Calculated properties

CsPO2H2 (Pnma) by r2SCAN meta-GGA => mean atomic volume 18.5 A^3/atom [experiment: volume = 18.31 Å³/atom (298 K, diffraction)]
BeCuAgCl4 (I-4) by PBEsol+U => mean atomic volume 22.0 A^3/atom
BiSbTi2Zr2 (I4mm, tetragonal) by PET-MAD-S 1.6 (machine-learned potential) => mean atomic volume 21.3 A^3/atom
CdHg3S2Se2 (Amm2, orthorhombic) by Stillinger-Weber (force field) => mean atomic volume 26.5 A^3/atom
Ag2GeSeTe2 (Cmc21, orthorhombic) by DFT (PBEsol) => mean atomic volume 28.3 A^3/atom
InLaSe2 (Pmc21, orthorhombic) by PET-OMat-S (machine-learned potential) => mean atomic volume 27.0 A^3/atom
BiIn2O5 (C2/c, monoclinic) by r2SCAN meta-GGA => mean atomic volume 14.1 A^3/atom
Bi3K4S4SbSe4 (Cm, monoclinic) by PET-MAD-S 1.6 (machine-learned potential) => mean atomic volume 29.3 A^3/atom
CoRh2Sn (I4/mmm, tetragonal) by PET-OMat-S (machine-learned potential) => mean atomic volume 14.9 A^3/atom
AsNi5Si (P4/mmm, tetragonal) by HSE06 hybrid DFT => mean atomic volume 11.5 A^3/atom
Sr2Ag6In (P-3m1) by r2SCAN meta-GGA => mean atomic volume 23.2 A^3/atom
Nb3Rh7 (C2/m, monoclinic) by r2SCAN meta-GGA => mean atomic volume 14.8 A^3/atom
CdIn5Pd2 (Amm2, orthorhombic) by PET-OMat-S (machine-learned potential) => mean atomic volume 22.3 A^3/atom
Hf3Au4 (I4/mmm) by r2SCAN meta-GGA (remark: doubtful) => mean atomic volume 18.9 A^3/atom
Co4GeNiRu3Si3 (Pm, monoclinic) by r2SCAN meta-GGA => mean atomic volume 11.5 A^3/atom
TiWN (I41md) by PET-MAD-S 1.6 (machine-learned potential) => mean atomic volume 12.0 A^3/atom
PdSiTi (P-62m, hexagonal) by r2SCAN meta-GGA => mean atomic volume 14.8 A^3/atom
In3PSb2 (P-3m1, trigonal) by PET-MAD-S 1.6 (machine-learned potential) => mean atomic volume 25.6 A^3/atom
Lu4O7S (Cm, monoclinic) by HSE06 hybrid DFT => mean atomic volume 13.5 A^3/atom
YAgAl (P-62m) by r2SCAN meta-GGA => mean atomic volume 21.2 A^3/atom
Sr2SbAsO6 (C2/m) by SevenNet-l3i5 (machine-learned potential) => mean atomic volume 13.8 A^3/atom
magnesium sesquicarbide (Mg2C3) (C2/m, monoclinic) by HSE06 hybrid DFT => mean atomic volume 10.8 A^3/atom
Au4K4SSe7 (Imm2, orthorhombic) by HSE06 hybrid DFT => mean atomic volume 28.3 A^3/atom
B6TaW2 (R-3m, rhombohedral) by MS-PBEl => mean atomic volume 8.9 A^3/atom
AlGaPt2Sr2 (Ibam, orthorhombic) by r2SCAN meta-GGA => mean atomic volume 23.3 A^3/atom
Ni2Pd2Zn3 (R-3m, rhombohedral) by MACE-MPA-0 (machine-learned potential) => mean atomic volume 13.4 A^3/atom
Al2In2SbTe3 (Imm2, orthorhombic) by PET-MAD-S 1.6 (machine-learned potential) => mean atomic volume 26.8 A^3/atom
CHfNbSn (P-3m1, trigonal) by MACE-MPA-0 (machine-learned potential) => mean atomic volume 16.8 A^3/atom
AuCsSe3 (C2/c, monoclinic) by r2SCAN+rVV10 => mean atomic volume 31.0 A^3/atom [experiment: volume = 31.67 Å³/atom (diffraction)]
Cs2SrCdAs2 (P-4m2) by DFT (PBEsol) => mean atomic volume 34.5 A^3/atom
AlGaP2 (P21/m, monoclinic) by HSE06 hybrid DFT => mean atomic volume 20.8 A^3/atom
CoNi3B2 (Fmm2) by PET-OMat-S (machine-learned potential) => mean atomic volume 8.7 A^3/atom